Simulation summary

cubic Zr₂RuRh (Fm3̄m, cubic) | PBEsol | average DOS within approximately ±0.2 eV of the Fermi level: 0.762 states/eV per atom | average band velocity magnitude at EF: 4.144 10⁵ m/s | Hill shear modulus: 43.41 GPa | E_Hill: 121.0 GPa | C11: 226.9 GPa | C12: 170.3 GPa
hexagonal TiAu₂Al (P6₃/mmc, hexagonal) | rev-vdW-DF2 | average DOS within approximately ±0.2 eV of the Fermi level: 0.672 states/eV per atom
L12 ZrRh₃, +2.4% equibiaxial strain in (111) | HSE03 | average DOS within approximately ±0.2 eV of the Fermi level: 0.642 states/eV per atom | average band velocity magnitude at EF: 5.631 10⁵ m/s | strain energy per atom: 24.17 meV atom⁻¹ | average in-plane stress (σxx + σyy)/2 (tensile > 0): 10.21 GPa
tetragonal TaNbN (P4/nmm, tetragonal) | rev-vdW-DF2 | average DOS within approximately ±0.2 eV of the Fermi level: 0.585 states/eV per atom | Hill shear modulus: 112.9 GPa | E_Hill: 296.3 GPa | C11: 441.9 GPa | C12: 173.2 GPa | C13: 184.0 GPa
orthorhombic EuScZn₄ (Pmmm, orthorhombic) | PBEsol | average DOS within approximately ±0.2 eV of the Fermi level: 0.905 states/eV per atom | spin polarization near the Fermi level: 43.04 % | Hill shear modulus: 35.52 GPa | E_Hill: 89.67 GPa | largest atomic spin magnetic moment: 6.755 μB | Hill-averaged Poisson ratio: 0.262
trigonal Ag₂Ga₂S₃Te (P3m1, trigonal) | r²SCAN+D3(BJ) | average DOS within approximately ±0.2 eV of the Fermi level: 0.271 states/eV per atom
MnPt5 (Cmmm), +2% biaxial strain in the (010) plane | SCAN+rVV10 | average DOS within approximately ±0.2 eV of the Fermi level: 0.792 states/eV per atom | spin polarization near the Fermi level: 20.20 % | largest atomic spin magnetic moment: 4.111 μB
Co4Pd (Immm) | GAM | average DOS within approximately ±0.2 eV of the Fermi level: 1.183 states/eV per atom | spin polarization near the Fermi level: -77.02 % | largest atomic spin magnetic moment: 1.971 μB
LaAg2Al2 (I4/mmm) | HSE06 | average DOS within approximately ±0.2 eV of the Fermi level: 0.447 states/eV per atom
MgZr3N (Pmmm), -3.6% biaxial strain in the (100) plane, other dimensions held | optB88-vdW | average DOS within approximately ±0.2 eV of the Fermi level: 0.547 states/eV per atom
Ni3Sn-type Mn₃Sn | PBEsol | average DOS within approximately ±0.2 eV of the Fermi level: 1.051 states/eV per atom | spin polarization near the Fermi level: 25.17 % | largest atomic spin magnetic moment: 1.644 μB [experiment: ordered moment = 3 μB (hexagonal, AB-stacked breathing kagome, for Mn, neutron diffraction)]
tetragonal Ti₃Fe₂Zn (P4/mmm, tetragonal), at a pressure of 5 GPa | r2SCAN | average DOS within approximately ±0.2 eV of the Fermi level: 0.334 states/eV per atom
tetragonal BaAu₂Sn₂ (I4/mmm, tetragonal), shear strain of +4.5% between the [110] and [001] directions | HSE06 | average DOS within approximately ±0.2 eV of the Fermi level: 0.389 states/eV per atom | strain energy per atom: 4.724 meV atom⁻¹ | shear stress σs: 1.321 GPa
rhombohedral In₅N₂As₃ (R3m, rhombohedral), at a pressure of 3 GPa | r2SCAN | average DOS within approximately ±0.2 eV of the Fermi level: 0.085 states/eV per atom
hexagonal NbRuIr (P6₃/mmc, hexagonal) | LDA | average DOS within approximately ±0.2 eV of the Fermi level: 0.619 states/eV per atom
hexagonal NaAlSi (P6̄m2, hexagonal) | optB88-vdW | average DOS within approximately ±0.2 eV of the Fermi level: 0.250 states/eV per atom | average band velocity magnitude at EF: 5.242 10⁵ m/s
HfV4W (F-43m), on the lattice of TiV4W | HSE06 | average DOS within approximately ±0.2 eV of the Fermi level: 1.135 states/eV per atom
tetragonal ZrTi₂TaGe₂ (P4mm, tetragonal) | PBEsol | average DOS within approximately ±0.2 eV of the Fermi level: 0.708 states/eV per atom | Hill shear modulus: 73.58 GPa | E_Hill: 191.1 GPa | C11: 210.7 GPa | C12: 153.5 GPa | C13: 96.04 GPa
Heusler Co₂FeSi, -2.4% uniaxial strain parallel to [001] | OFR2 | average DOS within approximately ±0.2 eV of the Fermi level: 0.750 states/eV per atom | average band velocity magnitude at EF: 2.966 10⁵ m/s | spin polarization near the Fermi level: -55.91 % | largest atomic spin magnetic moment: 2.854 μB | strain energy per atom: 3.811 meV atom⁻¹ | uniaxial tensile stress (negative in compression): -4.460 GPa [experiment: unstrained Co2FeSi (L2_1 full Heusler, Fm-3m): ordered moment = 2.6 μB (for Fe, 300 K, XMCD at L2)]
Nb3B4 (Immm) | mBEEF | average DOS within approximately ±0.2 eV of the Fermi level: 0.292 states/eV per atom
Mo (Im-3m), +1.6% biaxial strain in the (111) plane | LDA | average DOS within approximately ±0.2 eV of the Fermi level: 0.630 states/eV per atom | average band velocity magnitude at EF: 7.999 10⁵ m/s | isotropically averaged Drude plasma energy: 8.886 eV | ωp (basal plane): 8.889 eV | bare c-axis plasma frequency ωp,c: 8.879 eV | bulk resistivity × MFP, directional mean: 5.782 10⁻¹⁶ Ω m² [experiment: Mo (Im-3m): product of resistivity and mean free path = 7.7 10⁻¹⁶ Ω m² (film, 295 K, by Fuchs' model, Fuchs-Sondheimer fit of resistivity against thickness); unstrained Mo (Im-3m): plasma energy = 7.2 eV (295 K, Drude fit), plasma energy = 7.5 eV, plasma energy = 5.78 eV (from infrared Drude fit, optical)]
rhombohedral CaZn₂Si (R3̄m, rhombohedral) | r2SCAN | average DOS within approximately ±0.2 eV of the Fermi level: 0.408 states/eV per atom | average band velocity magnitude at EF: 6.607 10⁵ m/s | isotropically averaged Drude plasma energy: 5.258 eV | ωp (basal plane): 5.413 eV | bare c-axis plasma frequency ωp,c: 4.934 eV | bulk resistivity × MFP, directional mean: 13.39 10⁻¹⁶ Ω m²
Ta2WNbC2 (Pm) | HISS | average DOS within approximately ±0.2 eV of the Fermi level: 0.297 states/eV per atom
Ta₂AlC MAX phase, -2% equibiaxial strain in (112̄0) | LAK | average DOS within approximately ±0.2 eV of the Fermi level: 0.276 states/eV per atom
tetragonal YAg₂Zn₂ (I4/mmm, tetragonal) | WC | average DOS within approximately ±0.2 eV of the Fermi level: 0.528 states/eV per atom
rhombohedral Pd₃Si₂ (R3̄m, rhombohedral), +2.4% biaxial strain parallel to (0001), zero out-of-plane strain | r2SCAN | average DOS within approximately ±0.2 eV of the Fermi level: 0.462 states/eV per atom | strain energy per atom: 14.54 meV atom⁻¹ | average in-plane stress (σxx + σyy)/2 (tensile > 0): 6.252 GPa
tetragonal Hf₃ZrCN₂ (I4mm, tetragonal) | r2SCAN | average DOS within approximately ±0.2 eV of the Fermi level: 0.469 states/eV per atom
Sc3RuAl3Sn2 (P-62m) | LDA | average DOS within approximately ±0.2 eV of the Fermi level: 0.349 states/eV per atom
trigonal TiPtS₂Se₂ (P3m1, trigonal) | LDA | average DOS within approximately ±0.2 eV of the Fermi level: 0.214 states/eV per atom
T′-La2CuO4 (I4/mmm), -1.5% biaxial strain in the (100) plane | PBEsol | average DOS within approximately ±0.2 eV of the Fermi level: 0.161 states/eV per atom | strain energy per atom: 4.104 meV atom⁻¹ | average in-plane stress (σxx + σyy)/2 (tensile > 0): -3.243 GPa
In4AlAs3Sb2 (R3m), -1.5% biaxial strain in the (0001) plane | PBEsol | average DOS within approximately ±0.2 eV of the Fermi level: 0.040 states/eV per atom | strain energy per atom: 4.424 meV atom⁻¹ | average in-plane stress (σxx + σyy)/2 (tensile > 0): -1.627 GPa
orthorhombic PdPtGeSi (Pmc2₁, orthorhombic), at the lattice parameters of CoPtGeSi | PBEsol | average DOS within approximately ±0.2 eV of the Fermi level: 0.225 states/eV per atom